Computed values

## beta-AlAgO2
LAK results
hole mass (harmonic mean over directions): 2.434 m_e

## Al3GaBP5 [No. 160], (10-10) in-plane biaxial strain of +1%
GW (G₀W₀@PBEsol) results
calculated band gap: 1.72 eV

## AlGa7N2Sb6 [No. 160]
r2SCAN results
density of states within about 0.4 eV of the Fermi level: 0.117 states/eV per atom

## BaAgGa3 [I4mm], +1.12% shear strain between [001] and [100]
PBEsol results
density of states within about 0.2 eV of the Fermi level: 0.417 states/eV per atom
energy relative to the unstrained cell: 0.325 meV/atom
shear stress: 0.421 GPa

## Al2IrSr2 [No. 12]
MACE-MPA-0 (machine-learned potential) results
bulk modulus: 40 GPa

## Ta2WVSe8 [P3m1]
rev-vdW-DF2 results
largest spin moment on one atom: 0.894 μB

## Pt5NiCr2 [No. 139]
r2SCAN results
density: 16.54 g/cm³
mean distance to the nearest neighbour: 2.717 Å
lattice constant a: 5.475 Å
lattice constant c: 7.624 Å
mean distance from the Pt site to its 12 nearest neighbours: 2.724 Å

## orthorhombic perovskite ZrSrO3 [No. 62]
r2SCAN results
volume: 13.9 Å³/atom
observed: volume 13.79 Å³/atom (diffraction)

## AgF, 2D sheet
LDA results
mean in-plane Young's modulus of the sheet: 15.98 N/m

## Mn6Te5S [R3]
HISS results
net moment: 0.00 μB/atom

## monoclinic benzene (C6H6), under 4 GPa pressure
r²SCAN+D3(BJ) results
calculated smallest direct gap: 4.281 eV

## Ni3Co4 [No. 8]
PBEsol results
energy of formation: 0.00 eV/atom

## Mo4Bi3LuN12 [No. 5]
HSE06 results
volume: 15.6 Å³/atom

## CrInO4 [P-3m1], on the lattice of MoInO4
PBEsol results
calculated band gap: 2.31 eV

## L21 GaCo2Fe, +1.6% (001) biaxial strain, out-of-plane dimension fixed
r2SCAN results
mean distance to the nearest neighbour: 2.481 Å
shortest distance from Fe to its first shell of neighbours: 2.481 Å
longest distance from Fe to its first shell of neighbours: 2.481 Å

## Cr2N [Pbcn]
PBEsol results
bulk modulus: 311 GPa
observed: Cr2N (P-31m): bulk modulus 275 GPa (powder, synchrotron X-ray diffraction in a diamond anvil cell)

## Fe3PtNi2 [Pmma]
HSE06 results
remark: doubtful: it includes the strain energy of another functional's geometry
energy of formation: -0.26 eV/atom

## SnGeSTe [Pm]
rev-vdW-DF2 results
hole mass (harmonic mean over directions): 0.233 m_e

## WSnO5 [No. 5], ε = +3% along [010], all other strain components zero
MACE-MPA-0 (machine-learned potential) results
energy relative to the unstrained cell: 6.124 meV/atom
uniaxial stress, positive in tension: 5.097 GPa

## Co3AgNi4 [P4/mmm]
PBEsol+DMFT results
largest lasting moment of a d shell in the paramagnet: 1.322 μB
largest instantaneous moment of a d shell: 1.769 μB
mass enhancement of the quasiparticles: 2.975

## RbLaO2 [R-3m]
HSE06 results
remark: doubtful
hole mass (harmonic mean over directions): 1.185 m_e

## C2H6N10O2 [No. 2]
optB86b-vdW results
remark: doubtful
hole mass (harmonic mean over directions): 5.928 m_e

## La2FeIr4Pb3 [P-4m2]
r2SCAN results
net moment: 0.33 μB/atom

## CaNiO3 [Pm-3m]
PBEsol results
remark: doubtful
density of states within about 0.2 eV of the Fermi level: 1.132 states/eV per atom
shear modulus (Hill average): 32.08 GPa
Young's modulus (Hill average): 90.60 GPa
elastic constant C11: 184.4 GPa
elastic constant C12: 165.7 GPa
elastic constant C44: 68.25 GPa